{"compound": "HfS3", "space_group": "#11", "system": "Al-on-Hf substitution (Al_Hf), on 1 of 8 sublattice sites", "experimental value": "undoped HfS3 (P21/m): band gap = 1.95 eV", "method": "DD-r2SCANH", "calculated largest gap near EF [eV]": 1.011, "calculated energy gap between occupied and unoccupied states [eV]": 0.934, "total spin magnetic moment of the cell [Bohr magnetons]": 1, "maximum atom-resolved spin moment [Bohr magnetons]": 0.168}
{"compound": "Cd4HgS4Se", "space_group": "P1", "system": "Sb substituting for S (site 4 of 4), 1 in 16", "method": "DD-r2SCANH", "calculated largest gap near EF [eV]": 0.643, "maximum atom-resolved spin moment [Bohr magnetons]": 0.241}
{"compound": "BaMnPtO6", "space_group": "#149", "system": "neutral Ba monovacancy (V_Ba), supercell of 54 atoms", "method": "DFT-HSE06", "calculated largest gap near EF [eV]": 0.624, "calculated energy gap between occupied and unoccupied states [eV]": 0.000, "total spin magnetic moment of the cell [Bohr magnetons]": 4, "maximum atom-resolved spin moment [Bohr magnetons]": 2.868}
{"compound": "zinc-blende SiGe", "space_group": "#216", "system": "Ru-on-Si substitution (Ru_Si), on 1 of 16 sublattice sites", "experimental value": "Si0.5Ge0.5 (alloy, amorphous): optical gap = 1.43 eV (film, hydrogenated a-Si,Ge:H, about 50 at.% Ge, magnetron sputtered, Tauc plot)", "method": "DFT-HSE06", "calculated largest gap near EF [eV]": 1.172, "calculated energy gap between occupied and unoccupied states [eV]": 1.172}
{"compound": "InGaZnO4", "space_group": "#63", "system": "Pb-on-Ga substitution (Pb_Ga), on 1 of 4 sublattice sites", "experimental value": "undoped InGaZnO4 (R-3m): band gap = 3.27 eV (powder, optical gap)", "method": "DFT-HSE06", "remark": "doubtful", "calculated largest gap near EF [eV]": 1.440}
{"compound": "Ba7F12Cl2", "space_group": "#174", "system": "Se-on-Cl substitution (Se_Cl) (18-fold site), on 1 of 4 sublattice sites", "method": "DFT-HSE06", "calculated largest gap near EF [eV]": 4.199, "calculated energy gap between occupied and unoccupied states [eV]": 1.646, "total spin magnetic moment of the cell [Bohr magnetons]": 1, "maximum atom-resolved spin moment [Bohr magnetons]": 0.518}
{"compound": "I", "space_group": "#13", "system": "neutral vacancy (V_I) (site 1 of 2), supercell of 32 atoms", "experimental value": "undoped I (Cmce): band gap = 1.35 eV (electrical and photoconductivity measurements)", "method": "HSE06+D3(BJ)", "remark": "doubtful: a missing or small moment may come from starting with too little spin, or none", "calculated largest gap near EF [eV]": 1.331, "calculated energy gap between occupied and unoccupied states [eV]": 0.000}
{"compound": "SnSi7Ge8", "space_group": "#156", "system": "neutral O in an interstitial position (O_i), supercell of 32 atoms", "method": "DFT-HSE06", "calculated largest gap near EF [eV]": 0.771, "calculated energy gap between occupied and unoccupied states [eV]": 0.771}
{"compound": "SrTe2", "space_group": "#62", "system": "neutral Te monovacancy (V_Te) (8-fold site), supercell of 24 atoms", "method": "TASK", "remark": "doubtful: the cells may differ in a second way, such as a distortion that only some of them made, so their differences needn't come from the stated change", "calculated largest gap near EF [eV]": 1.379, "calculated energy gap between occupied and unoccupied states [eV]": 1.379}
{"compound": "SnGeTe2", "space_group": "#6", "method": "HSEsol+SOC", "calculated largest gap near EF [eV]": 0.487, "calculated energy gap between occupied and unoccupied states [eV]": 0.487}
{"compound": "Pb8Se5Te3", "space_group": "R-3m", "system": "Li substituting for Pb (site 2 of 4), 12.5% Li", "method": "DFT-r2SCAN", "calculated largest gap near EF [eV]": 0.778, "calculated energy gap between occupied and unoccupied states [eV]": 0.000}
{"compound": "SrTa2O6", "space_group": "P4/mmm", "experimental value": "SrTa2O6 (orthorhombic, Pnma): band gap = 4.4 eV", "method": "HISS", "calculated largest gap near EF [eV]": 4.457, "calculated energy gap between occupied and unoccupied states [eV]": 4.457}
{"compound": "MgLu2TiO6", "space_group": "#14", "system": "Fe-on-Ti substitution (Fe_Ti), on 1 of 4 sublattice sites", "method": "HSEsol", "remark": "doubtful", "calculated largest gap near EF [eV]": 2.278}
{"compound": "InGa3P3Sb", "space_group": "#25", "system": "neutral In monovacancy (V_In), supercell of 32 atoms", "method": "DFT-HSE06", "calculated largest gap near EF [eV]": 0.790, "calculated energy gap between occupied and unoccupied states [eV]": 0.000}
{"compound": "Y2ScAlO6", "space_group": "#148", "system": "Ti-on-Sc substitution (Ti_Sc), on 1 of 4 sublattice sites", "method": "GW (G0W0 from HSE06)", "remark": "doubtful", "calculated largest gap near EF [eV]": 3.649}
{"compound": "CaFeOSe", "space_group": "#4", "system": "neutral Se monovacancy (V_Se), supercell of 32 atoms", "experimental value": "CaFeOSe (Pnma): optical gap = 1.83 eV (taking the gap as indirect, at room temperature, by optical absorption, on a single crystal)", "method": "DFT-HSE06", "calculated largest gap near EF [eV]": 2.032, "calculated energy gap between occupied and unoccupied states [eV]": 2.032, "total spin magnetic moment of the cell [Bohr magnetons]": 0.000, "maximum atom-resolved spin moment [Bohr magnetons]": 3.369}
{"compound": "WMo3SSe7", "space_group": "Pm", "system": "Fe substituting for Mo (site 1 of 3), 1 in 12", "method": "DFT-r2SCAN", "calculated largest gap near EF [eV]": 0.317, "calculated energy gap between occupied and unoccupied states [eV]": 0.317}
{"compound": "K3V5O14", "space_group": "#157", "system": "N-on-O substitution (N_O) (site 1 of 4), on 1 of 28 sublattice sites", "method": "DFT-PBEsol", "calculated largest gap near EF [eV]": 1.532, "calculated energy gap between occupied and unoccupied states [eV]": 0.000}
{"compound": "zinc-blende BeSe", "space_group": "F-43m", "system": "Co substituting for Be, 1 in 16", "experimental value": "undoped BeSe (adamantine, F-43m): band gap = 4.3 eV (300 K)", "method": "GW (G0W0 from r2SCAN)", "calculated largest gap near EF [eV]": 3.126, "calculated energy gap between occupied and unoccupied states [eV]": 3.126}
{"compound": "Ga4As3Sb", "space_group": "#25", "system": "Se-on-As substitution (Se_As) (site 1 of 2), on 1 of 12 sublattice sites", "experimental value": "GaAs0.75Sb0.25 (alloy, F-43m): band gap = 1.08 eV (film, 300 K, photoemission)", "method": "DFT-HSE06", "calculated largest gap near EF [eV]": 0.626, "calculated energy gap between occupied and unoccupied states [eV]": 0.000}
{"compound": "LiZrNiIn", "space_group": "#216", "system": "Cu-on-Ni substitution (Cu_Ni), on 1 of 8 sublattice sites", "method": "HISS", "calculated largest gap near EF [eV]": 0.566, "calculated energy gap between occupied and unoccupied states [eV]": 0.000}
{"compound": "CdZn4O5", "space_group": "Imm2", "system": "S substituting for O (next to 2 Cd and 2 Zn), 1 in 15", "method": "GW (G0W0 from r2SCAN)", "calculated largest gap near EF [eV]": 1.431, "calculated energy gap between occupied and unoccupied states [eV]": 1.431}
{"compound": "Li2ZnGeSe4", "space_group": "#7", "system": "Sb-on-Se substitution (Sb_Se) (site 3 of 4), on 1 of 16 sublattice sites", "experimental value": "undoped Li2ZnGeSe4 (monoclinic, Pc): band gap = 1.86 eV", "method": "DD-PBE0", "calculated largest gap near EF [eV]": 1.560, "calculated energy gap between occupied and unoccupied states [eV]": 1.560, "total spin magnetic moment of the cell [Bohr magnetons]": 1, "maximum atom-resolved spin moment [Bohr magnetons]": 0.341}
{"compound": "K2MnCl4Br2", "space_group": "#139", "method": "DFT-HSE06", "calculated largest gap near EF [eV]": 1.227, "calculated energy gap between occupied and unoccupied states [eV]": 1.227, "maximum atom-resolved spin moment [Bohr magnetons]": 3.324}